Calculated properties

[DFT (PBEsol)] SrAu2Si2 [I4/mmm], cell parameters taken from LaAu2Si2 (remark: without LO-TO splitting): top zone-centre optical mode = 398 cm-1
[hybrid DFT (HSE06)] Cs2MoOBr5 [I4mm], on the lattice of Cs2MoOCl5 (remark: without LO-TO splitting): top zone-centre optical mode = 1014 cm-1
[HSE12s] Ge7C [Pm] (remark: without LO-TO splitting): top zone-centre optical mode = 638 cm-1
[DFT (PBEsol)] PdAu4Sn [C2/m], +2.25% biaxial strain in the (010) plane, other dimensions held (remark: without LO-TO splitting): top zone-centre optical mode = 130 cm-1
[DFT (r2SCAN)] In2Ga5AlAs8 [P3m1] (remark: without LO-TO splitting): top zone-centre optical mode = 371 cm-1
[vdW-DF3-opt1] MgHgTe2 [P-4m2], -0.5% biaxial strain in the (001) plane (remark: without LO-TO splitting): top zone-centre optical mode = 251 cm-1
[rVV10] FeSi-type RuSi [P2_13], +1.5% [001] uniaxial strain (remark: without LO-TO splitting): top zone-centre optical mode = 425 cm-1
[DFT (PBEsol)] SnZn4SSe4 [R3m] (remark: without LO-TO splitting): top zone-centre optical mode = 287 cm-1
[DFT (r2SCAN)] HgNi [Pm-3m], -1.5% biaxial strain in the (001) plane (remark: without LO-TO splitting): top zone-centre optical mode = 183 cm-1
[hybrid DFT (HSE06)] orthorhombic PtSi [Pnma], +6.75% shear, axes [010] and [100] (remark: without LO-TO splitting): top zone-centre optical mode = 428 cm-1
[PET-OMAD-S (machine-learned potential)] TiWVC3 [P3m1], -0.5% biaxial strain in the (10-10) plane (remark: without LO-TO splitting): top zone-centre optical mode = 690 cm-1
[DFT (PBEsol)] AgCuZnSiSe4 [I-4], +1% (100) biaxial strain, out-of-plane dimension fixed (remark: without LO-TO splitting): top zone-centre optical mode = 384 cm-1
[hybrid DFT (HSE06)] BaInGeH [P3m1], cell parameters taken from SrInGeH (remark: doubtful: two programs disagree under PBEsol; without LO-TO splitting): top zone-centre optical mode = 1062 cm-1
[MACE-MPA-0 (machine-learned potential)] Pt5Ag [Cmmm] (remark: without LO-TO splitting): top zone-centre optical mode = 176 cm-1
[DFT (r2SCAN)] MgCd2Se2Te [Cm] (remark: without LO-TO splitting): top zone-centre optical mode = 279 cm-1
[vdW-DF2] Rh3P3I5Br [P31m] (remark: without LO-TO splitting): top zone-centre optical mode = 370 cm-1
[DFT (PBEsol)] KLu2NbO6 [C2/m] (remark: without LO-TO splitting): top zone-centre optical mode = 788 cm-1
[hybrid DFT (HSE06)] Cd2Fe3Si [R-3m], +2.4% biaxial strain in the (0001) plane (remark: without LO-TO splitting): top zone-centre optical mode = 390 cm-1
[PET-OMAD-S (machine-learned potential)] infinite-layer SrCuO2 [P4/mmm], +1.5% [100] uniaxial strain (remark: without LO-TO splitting): top zone-centre optical mode = 526 cm-1 [expt.: unstrained SrCuO2 (Cmcm): highest zone-centre phonon = 580 cm⁻¹ (single crystal, polarized far-infrared reflectivity fit)]
[DFT (PBEsol)] VCrIr3Ni3 [P-6m2] (remark: without LO-TO splitting): top zone-centre optical mode = 274 cm-1
[DFT (r2SCAN)] ordered AgCl0.75Br0.25 [I-42m], -0.75% [001] uniaxial strain (remark: without LO-TO splitting): top zone-centre optical mode = 194 cm-1
[DFT (PBEsol)] Cd4Zn4S7Se [P3m1] (remark: without LO-TO splitting): top zone-centre optical mode = 336 cm-1
[DFT (r2SCAN)] ordered ZnS0.5Se0.5 [I-42d], +1% (110) biaxial strain, out-of-plane dimension fixed (remark: without LO-TO splitting): top zone-centre optical mode = 302 cm-1
[hybrid DFT (HSE06)] Ir5Ni [P4/mmm] (remark: without LO-TO splitting): top zone-centre optical mode = 270 cm-1
[PET-OMat-S (machine-learned potential)] D022 Pd3In, pressure: 5 GPa (remark: without LO-TO splitting): top zone-centre optical mode = 207 cm-1
[DFT (r2SCAN)] CsPbCO3F [P-6m2] (remark: without LO-TO splitting): top zone-centre optical mode = 1425 cm-1 [expt.: highest zone-centre phonon = 1407 cm⁻¹ (vibrational spectroscopy)]
[PET-OMat-S (machine-learned potential)] Cd3SSeTe [P3m1] (remark: without LO-TO splitting): top zone-centre optical mode = 253 cm-1
[PET-OMat-S (machine-learned potential)] Rh2Ni4AlGe5 [I4/mmm] (remark: without LO-TO splitting): top zone-centre optical mode = 287 cm-1
[hybrid DFT (HSE06)] MgHg2S3 [P3m1] (remark: without LO-TO splitting): top zone-centre optical mode = 365 cm-1
[DFT (r2SCAN)] InNbO4 [P2/c] (remark: without LO-TO splitting): top zone-centre optical mode = 807 cm-1 [expt.: highest zone-centre phonon = 817 cm⁻¹ (powder, Raman spectroscopy)]
[r2SCAN+rVV10] HfTe2 [P6_3mc], +2% (0001) biaxial strain, out-of-plane dimension fixed (remark: without LO-TO splitting): top zone-centre optical mode = 181 cm-1
[DFT (PBEsol)] K2SCl6 [Fm-3m] (remark: without LO-TO splitting): top zone-centre optical mode = 357 cm-1